Hf4Sc8Cs3O8N8 (space group R-3m, rhombohedral)
functional: r2SCAN+rVV10
computed band gap: 0.00 eV

Ga2Y9SrS8 (space group P2/m, monoclinic), (010) surface plane
functional: r²SCAN
remark: on the Sr2Y3GaS4 side of (010), N next to Y, H to Ga and Y
barrier to splitting adsorbed NH3 in r2SCAN: 0.78 eV
transition-state energy for splitting NH3 in r2SCAN: -0.1 eV

Pt2EuSi2 (space group I4/mmm, tetragonal), (103) surface plane
functional: r²SCAN
surface energy: 1.08 J/m²

InClF2 (space group Imma)
functional: r2SCAN+rVV10
net magnetic moment: 0.00 μB per atom

antifluorite lithium sulphide (space group Fm-3m, cubic)
functional: r²SCAN
formation energy: -1.51 eV per atom
measured: formation enthalpy = -440 kJ/mol (298 K, thermochemical tables)

ZnCd15Se15S17 (space group R3, rhombohedral)
functional: r²SCAN
volume: 22.7 Å³ per atom

Ta8RbC4Se8 (space group R3m, rhombohedral)
functional: r²SCAN
volume: 21.5 Å³ per atom

Mg2SeS (space group Pmma)
functional: r²SCAN
density: 2.92 g/cm³
cohesive energy: 3.74 eV/atom